With CHGNet 0.3.0 (machine-learned potential), we obtain for a B20 CoSi(0 0 1) slab (d<sub>slab</sub> = 8.9 Å) a surface energy of 0.94 J/m2.
Calculations on As substituting for P in ZrRuP (Pnma) (1 in 8) with DFT-PBEsol yield a density of states within about 0.4 eV of the Fermi level of 0.553 states/eV per atom.
With HSE06@PBE, we obtain for a sheet of 2H-MoTe2 (P63/mmc) (3 layers) a theoretical smallest direct gap of 1.439 eV. Measurements on bulk MoTe2 (P63/mmc) find a smallest direct gap of 1.06 eV (spectroscopic ellipsometry).
With MACE-MPA-0 (machine-learned potential), we obtain for a neutral B vacancy (site 1 of 3) in FeAl2B6 (C2/m) (27-atom cell, from the pure elements) a formation energy of 1.25 eV.
With DFT-PBEsol, we obtain for a L10 PdNi(1 1 0) slab (d<sub>slab</sub> = 9.4 Å) a work function of 5.09 eV.
Calculations on substitutional Mn on the Sc site (Mn<sub>Sc</sub>) (site 2 of 2) in ScAlO<sub>3</sub> (R3, rhombohedral) (1 of 8 replaced) with RPBE yield a net spin moment of the cell of 4 μB and a largest spin moment on one atom of 3.567 μB.
With DFT-PBEsol, we obtain for substitutional P on the O site (P<sub>O</sub>) (site 1 of 5) in In<sub>2</sub>GeSiO<sub>7</sub> (Cm, monoclinic) (1 of 21 replaced) a net spin moment of the cell of 1 μB and a largest spin moment on one atom of 0.293 μB.
With DFT-r2SCAN, we obtain for Zr<sub>4</sub>NbC<sub>3</sub>N<sub>2</sub> (Imm2, orthorhombic) a theoretical band gap of 0.00 eV.
Calculations on LaCu<sub>2</sub>Ge<sub>2</sub> (I4/mmm, tetragonal) with SevenNet-l3i5 (machine-learned potential) yield a formation energy of -0.56 eV/atom.
With DFT-r2SCAN, we obtain for substitutional P on the O site (P<sub>O</sub>) (site 1 of 4) in GeSi<sub>3</sub>O<sub>8</sub> (P2/m, monoclinic) (6.25% P doping) a net spin moment of the cell of 1 μB and a largest spin moment on one atom of 0.362 μB.
Calculations on an IrSbS(1 0 0) slab (Pmn2<sub>1</sub>, orthorhombic) (d<sub>slab</sub> = 9.6 Å) with RPBE yield a work function of 4.70 eV.
With DFT (LDA), we obtain for substitutional Mo on the vanadium site (Mo<sub>V</sub>) in SbVS<sub>4</sub> (P-6m2, hexagonal) (1 of 4 replaced) (remark: doubtful) a density of states within about 0.4 eV of the Fermi level of 0.536 states/eV per atom, a net spin moment of the cell of 0.000 μB and a largest spin moment on one atom of 0.000 μB.